{"formula": "gillardite (Cu3Ni(OH)6Cl2)", "xc": "r2SCAN meta-GGA", "remark": "the magnetic order is undecided", "maximum atomic magnetic moment μ_max [μB]": 1.68, "μ_0M_s [T]": 0.31, "energy gain of the FM state over the most stable alternative spin configuration [meV per magnetic atom]": 0.0}
{"formula": "Nb2MoO7", "sg": "No. 119", "xc": "r2SCAN meta-GGA", "remark": "the magnetic order is undecided", "maximum atomic magnetic moment μ_max [μB]": 1.08, "μ_0M_s [T]": 0.17, "abs((N_↑ − N_↓)/(N_↑ + N_↓)) at EF [%]": 63, "energy gain of the FM state over the most stable alternative spin configuration [meV per magnetic atom]": 0.4}
{"formula": "Ti2Os", "sg": "No. 164", "xc": "r2SCANh", "maximum atomic magnetic moment μ_max [μB]": 0.06, "μ_0M_s [T]": 0.03}
{"formula": "TlFeSe2", "sg": "C2/m", "xc": "r2SCAN meta-GGA", "maximum atomic magnetic moment μ_max [μB]": 3.28, "μ_0M_s [T]": 0.00, "energy gain of the FM state over the most stable alternative spin configuration [meV per magnetic atom]": -515, "experiment": "ordered moment = 2.1 μB (for Fe, moment perpendicular to chain)"}
{"formula": "KLiCuF5", "sg": "No. 38", "xc": "r2SCAN meta-GGA", "maximum atomic magnetic moment μ_max [μB]": 1.04, "μ_0M_s [T]": 0.00, "energy gain of the FM state over the most stable alternative spin configuration [meV per magnetic atom]": -178}
{"formula": "Na9Ga25N25", "sg": "No. 156", "xc": "r2SCAN meta-GGA", "remark": "the magnetic order is undecided", "maximum atomic magnetic moment μ_max [μB]": 0.13, "μ_0M_s [T]": 0.01, "abs((N_↑ − N_↓)/(N_↑ + N_↓)) at EF [%]": 5, "energy gain of the FM state over the most stable alternative spin configuration [meV per magnetic atom]": 4}
{"formula": "Ba2CoS3", "sg": "No. 62", "xc": "r2SCAN meta-GGA", "maximum atomic magnetic moment μ_max [μB]": 2.28, "μ_0M_s [T]": 0.00, "energy gain of the FM state over the most stable alternative spin configuration [meV per magnetic atom]": -38}
{"formula": "Sr4NiHg", "sg": "No. 216", "xc": "r2SCAN meta-GGA", "maximum atomic magnetic moment μ_max [μB]": 0.07, "μ_0M_s [T]": 0.03, "abs((N_↑ − N_↓)/(N_↑ + N_↓)) at EF [%]": 17}
{"formula": "La3Ni2Ge2As", "sg": "No. 166", "xc": "r2SCAN meta-GGA", "remark": "the magnetic order is undecided", "maximum atomic magnetic moment μ_max [μB]": 0.19, "μ_0M_s [T]": 0.03, "abs((N_↑ − N_↓)/(N_↑ + N_↓)) at EF [%]": 50, "energy gain of the FM state over the most stable alternative spin configuration [meV per magnetic atom]": 3.3}
{"formula": "TiMo2Al", "sg": "Fm-3m", "xc": "r2SCAN meta-GGA", "remark": "the magnetic order is undecided", "maximum atomic magnetic moment μ_max [μB]": 0.26, "μ_0M_s [T]": 0.18, "abs((N_↑ − N_↓)/(N_↑ + N_↓)) at EF [%]": 12, "energy gain of the FM state over the most stable alternative spin configuration [meV per magnetic atom]": 1}
{"formula": "InZrTe2", "sg": "No. 187", "xc": "r2SCAN meta-GGA", "remark": "the magnetic order is undecided", "maximum atomic magnetic moment μ_max [μB]": 0.49, "μ_0M_s [T]": 0.09, "abs((N_↑ − N_↓)/(N_↑ + N_↓)) at EF [%]": 49, "energy gain of the FM state over the most stable alternative spin configuration [meV per magnetic atom]": 3.8}
{"formula": "Li3MoF6", "sg": "P-3c1", "xc": "r2SCAN+U", "remark": "the magnetic order is undecided", "maximum atomic magnetic moment μ_max [μB]": 1.77, "μ_0M_s [T]": 0.00, "energy gain of the FM state over the most stable alternative spin configuration [meV per magnetic atom]": 0.0}
{"formula": "La2CuFeO6", "sg": "No. 148", "xc": "r2SCAN+U", "maximum atomic magnetic moment μ_max [μB]": 3.76, "μ_0M_s [T]": 0.30}
{"formula": "vanadium monoxide (VO)", "sg": "No. 59", "xc": "r2SCAN meta-GGA", "maximum atomic magnetic moment μ_max [μB]": 2.05, "μ_0M_s [T]": 0.00, "energy gain of the FM state over the most stable alternative spin configuration [meV per magnetic atom]": -455}
{"formula": "Ti3P2H2", "sg": "No. 166", "xc": "r2SCAN meta-GGA", "remark": "the magnetic order is undecided", "maximum atomic magnetic moment μ_max [μB]": 0.20, "μ_0M_s [T]": 0.00, "abs((N_↑ − N_↓)/(N_↑ + N_↓)) at EF [%]": 0.0, "energy gain of the FM state over the most stable alternative spin configuration [meV per magnetic atom]": -1}
{"formula": "Li6AlCrO4F4", "sg": "R3m", "xc": "r2SCAN+U", "remark": "the magnetic order is undecided", "maximum atomic magnetic moment μ_max [μB]": 2.38, "μ_0M_s [T]": 0.00}
{"formula": "Eu3MgSi2O8", "sg": "No. 14", "xc": "r2SCAN meta-GGA", "maximum atomic magnetic moment μ_max [μB]": 6.70, "μ_0M_s [T]": 1.22, "abs((N_↑ − N_↓)/(N_↑ + N_↓)) at EF [%]": 91, "energy gain of the FM state over the most stable alternative spin configuration [meV per magnetic atom]": 7}
{"formula": "Pa3Mo3Ga8", "sg": "Immm", "xc": "r2SCAN meta-GGA", "maximum atomic magnetic moment μ_max [μB]": 0.86, "μ_0M_s [T]": 0.00, "abs((N_↑ − N_↓)/(N_↑ + N_↓)) at EF [%]": 0.0, "energy gain of the FM state over the most stable alternative spin configuration [meV per magnetic atom]": -6.8}
{"formula": "Hf2TaRe", "sg": "No. 225", "xc": "r2SCAN+rVV10", "maximum atomic magnetic moment μ_max [μB]": 0.92, "μ_0M_s [T]": 0.00, "abs((N_↑ − N_↓)/(N_↑ + N_↓)) at EF [%]": 0.0, "energy gain of the FM state over the most stable alternative spin configuration [meV per magnetic atom]": -59}
{"formula": "VCr2AlC2", "sg": "P63/mmc", "xc": "r2SCAN meta-GGA", "maximum atomic magnetic moment μ_max [μB]": 1.68, "μ_0M_s [T]": 0.62, "abs((N_↑ − N_↓)/(N_↑ + N_↓)) at EF [%]": 44, "energy gain of the FM state over the most stable alternative spin configuration [meV per magnetic atom]": 7}
{"formula": "MnAl2Te4", "sg": "I-4", "xc": "r2SCAN+rVV10", "maximum atomic magnetic moment μ_max [μB]": 4.38, "μ_0M_s [T]": 0.00, "energy gain of the FM state over the most stable alternative spin configuration [meV per magnetic atom]": -5}
{"formula": "BaMnGe", "sg": "No. 129", "xc": "r2SCAN+rVV10", "maximum atomic magnetic moment μ_max [μB]": 4.06, "μ_0M_s [T]": 0.00, "abs((N_↑ − N_↓)/(N_↑ + N_↓)) at EF [%]": 0.0, "energy gain of the FM state over the most stable alternative spin configuration [meV per magnetic atom]": -223.1, "experiment": "ordered moment = 3.7 μB (powder, for Mn, neutron diffraction)"}
{"formula": "VMoS3", "sg": "No. 11", "xc": "r2SCAN meta-GGA", "maximum atomic magnetic moment μ_max [μB]": 1.66, "μ_0M_s [T]": 0.00, "abs((N_↑ − N_↓)/(N_↑ + N_↓)) at EF [%]": 0.0, "energy gain of the FM state over the most stable alternative spin configuration [meV per magnetic atom]": -125.5}
{"formula": "Rb2LiCrF6", "sg": "No. 225", "xc": "r2SCAN+U", "remark": "the magnetic order is undecided", "maximum atomic magnetic moment μ_max [μB]": 2.42, "μ_0M_s [T]": 0.26, "energy gain of the FM state over the most stable alternative spin configuration [meV per magnetic atom]": 0.0}